Simulation summary

compound; space group; system; method; result; experimental value
rock salt lead telluride; Fm3̄m; biaxially strained by +1% in the (001) plane; DFT-PBEsol; "crystallographic density D_x 8.154 g cm⁻³; mean nearest-neighbor separation 3.219 angstrom; shortest Te–neighbor distance in the first coordination shell 3.219 angstrom; maximum distance from Te to its first-shell neighbors 3.254 angstrom; out-of-plane strain ε_⊥ for the (001) orientation -0.074 %"; unstrained PbTe (altaite, Fm-3m): density = 8.2 g/cm³ (specific gravity)
tetragonal ordered GeZr₀.₅Ti₀.₅O₄; P4̄2m; -; DFT-PBE; "crystallographic density D_x 5.373 g cm⁻³; mean nearest-neighbor separation 1.883 angstrom; cell parameter a 4.799 angstrom; unit-cell parameter c 5.534 angstrom; mean distance between the germanium site and the 8 closest atoms 2.204 angstrom"; -
Ba2HfZrO6; Fm-3m; -1% biaxial strain in the (001) plane; DFT-PBEsol; "crystallographic density D_x 7.429 g cm⁻³; mean nearest-neighbor separation 2.237 angstrom; shortest Ba–neighbor distance in the first coordination shell 2.921 angstrom; maximum distance from Ba to its first-shell neighbors 2.943 angstrom; out-of-plane strain ε_⊥ for the (001) orientation 0.521 %"; -
LuFe2B2C; I4/mmm; -; DFT-PBEsol; "crystallographic density D_x 8.475 g cm⁻³; mean nearest-neighbor separation 1.845 angstrom; cell parameter a 3.382 angstrom; unit-cell parameter c 10.97 angstrom; mean distance between the iron site and the 4 closest atoms 2.106 angstrom"; -
tetragonal Ba₂PbHf₃O₉; P4/mmm; -; DFT-PBE; "crystallographic density D_x 8.803 g cm⁻³; mean nearest-neighbor separation 2.259 angstrom; cell parameter a 4.180 angstrom; unit-cell parameter c 12.54 angstrom; mean distance between the barium site and the 12 closest atoms 2.959 angstrom"; -
orthorhombic CsAlHf₂S₅O; Amm2; -; DFT-PBE; "crystallographic density D_x 4.857 g cm⁻³; mean nearest-neighbor separation 2.321 angstrom; cell parameter a 4.970 angstrom; b-axis length 9.274 angstrom; unit-cell parameter c 10.28 angstrom; mean distance between the cesium site and the 10 closest atoms 3.465 angstrom"; -
hexagonal AgMgN; P6₃/mmc; -; DFT-PBEsol; "crystallographic density D_x 5.817 g cm⁻³; mean nearest-neighbor separation 2.286 angstrom; cell parameter a 3.495 angstrom; unit-cell parameter c 7.888 angstrom; mean distance between the magnesium site and the 3 closest atoms 2.018 angstrom"; -
B2 TiCu; -; starting prototype: CsCl; DFT-PBE; "crystallographic density D_x 6.295 g cm⁻³; mean nearest-neighbor separation 2.673 angstrom; cell parameter a 3.086 angstrom; shortest interatomic distance involving Cu 2.673 angstrom"; TiCu (amorphous): density = 6.25 g/cm³
PbSi4C5; P3m1; -; DFT-PBE; "crystallographic density D_x 5.262 g cm⁻³; mean nearest-neighbor separation 1.918 angstrom; cell parameter a 3.219 angstrom; unit-cell parameter c 13.35 angstrom; mean distance between the lead site and the 4 closest atoms 2.184 angstrom"; -
rhombohedral SbScSe₂Te; R3m; -; PBE+D3(BJ); "crystallographic density D_x 5.729 g cm⁻³; mean nearest-neighbor separation 2.791 angstrom; cell parameter a 3.984 angstrom; unit-cell parameter c 28.61 angstrom; mean distance between the scandium site and the 6 closest atoms 2.816 angstrom"; -
tetragonal K₂TaBiO₆; P4/mmm; -; DFT-PBE; "crystallographic density D_x 6.595 g cm⁻³; mean nearest-neighbor separation 2.204 angstrom; cell parameter a 4.135 angstrom; unit-cell parameter c 8.306 angstrom; mean distance between the bismuth site and the 6 closest atoms 2.107 angstrom"; -
TiTaO4; R-3m; -; DFT-PBE; "crystallographic density D_x 7.990 g cm⁻³; mean nearest-neighbor separation 2.092 angstrom; cell parameter a 3.559 angstrom; unit-cell parameter c 16.64 angstrom; mean distance between the titanium site and the 8 closest atoms 2.186 angstrom"; -
hexagonal tantalum diarsenide; P6₂22; -; DFT-PBEsol; "crystallographic density D_x 11.17 g cm⁻³; mean nearest-neighbor separation 2.776 angstrom; cell parameter a 4.863 angstrom; unit-cell parameter c 7.200 angstrom; mean distance between the arsenic site and the 10 closest atoms 2.796 angstrom"; TaAs2 (NbAs2 type, C2/m): density = 10.34 g/cm³ (X-ray density, X-ray diffraction)
rhombohedral ScBi₂AlO₆; R3; -; DFT-PBE; "crystallographic density D_x 7.628 g cm⁻³; mean nearest-neighbor separation 2.036 angstrom; cell parameter a 5.604 angstrom; unit-cell parameter c 14.07 angstrom; mean distance between the aluminum site and the 6 closest atoms 1.955 angstrom"; -
monoclinic ordered Mo₀.₂₅W₀.₇₅; P2/m; -; DFT-PBE; "crystallographic density D_x 16.71 g cm⁻³; mean nearest-neighbor separation 2.752 angstrom; cell parameter a 2.754 angstrom; b-axis length 4.497 angstrom; unit-cell parameter c 5.275 angstrom; conventional unit cell angle β 100.0 deg"; -
CoAu6Si; P4/mmm; -; DFT (LDA); "crystallographic density D_x 16.76 g cm⁻³; mean nearest-neighbor separation 2.773 angstrom; mean distance between the gold site and the 12 closest atoms 2.814 angstrom"; -
hexagonal VNb₂N₃; P6̄m2; -; DFT-PBEsol; "crystallographic density D_x 7.772 g cm⁻³; mean nearest-neighbor separation 2.149 angstrom; cell parameter a 2.873 angstrom; unit-cell parameter c 8.334 angstrom; mean distance between the niobium site and the 6 closest atoms 2.194 angstrom"; -
face-centered cubic magnesium; -; -; DFT-PBEsol; "crystallographic density D_x 1.782 g cm⁻³; mean nearest-neighbor separation 3.176 angstrom; cell parameter a 4.491 angstrom; mean distance between the magnesium site and the 12 closest atoms 3.176 angstrom"; Mg (hex, P63/mmc): density = 1.74 g/cm³
cubic K₂NaGaCl₆; Fm3̄m; -; DFT-PBEsol; "crystallographic density D_x 2.505 g cm⁻³; mean nearest-neighbor separation 2.632 angstrom; cell parameter a 10.06 angstrom"; -
trigonal TaSi₂C₃; P3m1; -; DFT-PBE; "crystallographic density D_x 6.416 g cm⁻³; mean nearest-neighbor separation 1.947 angstrom; cell parameter a 3.184 angstrom; unit-cell parameter c 16.10 angstrom; mean distance between the tantalum site and the 4 closest atoms 2.072 angstrom"; -
rhombohedral magnesium silicon nitride; R3̄m; -; DFT-PBE; "crystallographic density D_x 3.884 g cm⁻³; mean nearest-neighbor separation 1.998 angstrom; cell parameter a 2.849 angstrom; unit-cell parameter c 14.67 angstrom; shortest interatomic distance involving Mg 2.171 angstrom"; "a = 2.838, c = 14.558 Å (powder); MgSiN2 (Pna21): density = 3140 kg/m³, or 3.14 g/cm³ (ceramic, 300 K)"
orthorhombic Cr₂MoO₉; Cmmm; -; DFT-PBE; "crystallographic density D_x 3.475 g cm⁻³; mean nearest-neighbor separation 1.823 angstrom; cell parameter a 7.025 angstrom; b-axis length 12.62 angstrom; unit-cell parameter c 3.708 angstrom; mean distance between the chromium site and the 6 closest atoms 1.823 angstrom"; -
Nb6NiZn; Pm-3; -; DFT-PBEsol; "crystallographic density D_x 8.736 g cm⁻³; mean nearest-neighbor separation 2.562 angstrom; cell parameter a 5.060 angstrom; mean distance between the niobium site and the 14 closest atoms 2.940 angstrom"; -
tetragonal Ba₃GeSe₄; P4/mmm; -; DFT-r2SCAN; "crystallographic density D_x 4.928 g cm⁻³; mean nearest-neighbor separation 3.085 angstrom; cell parameter a 4.581 angstrom; unit-cell parameter c 12.85 angstrom; mean distance between the barium site and the 6 closest atoms 3.257 angstrom"; -
orthorhombic ordered SnHgSe₁.₅Te₀.₅; Pmmm; -; DFT-PBE; "crystallographic density D_x 7.631 g cm⁻³; mean nearest-neighbor separation 2.945 angstrom; cell parameter a 4.271 angstrom; b-axis length 5.922 angstrom; unit-cell parameter c 8.630 angstrom; mean distance between the mercury site and the 6 closest atoms 3.012 angstrom"; -
monoclinic HfNb₃Si₄; Pm; -; DFT-PBEsol; "crystallographic density D_x 7.603 g cm⁻³; mean nearest-neighbor separation 2.513 angstrom; cell parameter a 5.064 angstrom; b-axis length 3.738 angstrom; unit-cell parameter c 6.573 angstrom; conventional unit cell angle β 90.54 deg"; -
PdSn; R-3m; -; DFT-PBEsol; "crystallographic density D_x 10.06 g cm⁻³; mean nearest-neighbor separation 2.790 angstrom; cell parameter a 3.207 angstrom; unit-cell parameter c 12.52 angstrom; shortest interatomic distance involving Pd 2.790 angstrom"; -
MnNi3; Pm-3m; -0.8% biaxial strain in the (110) plane; DFT (LDA); "crystallographic density D_x 9.384 g cm⁻³; mean nearest-neighbor separation 2.424 angstrom; shortest Ni–neighbor distance in the first coordination shell 2.424 angstrom; maximum distance from Ni to its first-shell neighbors 2.459 angstrom; out-of-plane strain ε_⊥ for the (110) orientation 0.612 %"; -
HfSi5C6; P3m1; -; DFT-PBE; "crystallographic density D_x 4.762 g cm⁻³; mean nearest-neighbor separation 1.920 angstrom; cell parameter a 3.158 angstrom; unit-cell parameter c 15.78 angstrom; mean distance between the hafnium site and the 4 closest atoms 2.113 angstrom"; -
rhombohedral ordered Ga₀.₅Al₀.₅N; R3̄m; -; DFT-PBE; "crystallographic density D_x 5.696 g cm⁻³; mean nearest-neighbor separation 2.071 angstrom; cell parameter a 2.951 angstrom; unit-cell parameter c 14.46 angstrom; mean distance between the gallium site and the 6 closest atoms 2.120 angstrom"; -
ferroelectric lithium niobate; -; -; DFT (LDA); "crystallographic density D_x 4.830 g cm⁻³; mean nearest-neighbor separation 1.908 angstrom; cell parameter a 5.072 angstrom; unit-cell parameter c 13.69 angstrom; shortest interatomic distance involving Nb 1.883 angstrom"; density = 4.64 g/cm³ (298 K), a = 5.147, c = 13.856 Å (hexagonal axes)
monoclinic Al₅InN₆; P2/m; -; DFT-PBE; "crystallographic density D_x 4.998 g cm⁻³; mean nearest-neighbor separation 2.049 angstrom; cell parameter a 5.149 angstrom; b-axis length 2.959 angstrom; unit-cell parameter c 7.280 angstrom; conventional unit cell angle β 90.04 deg"; -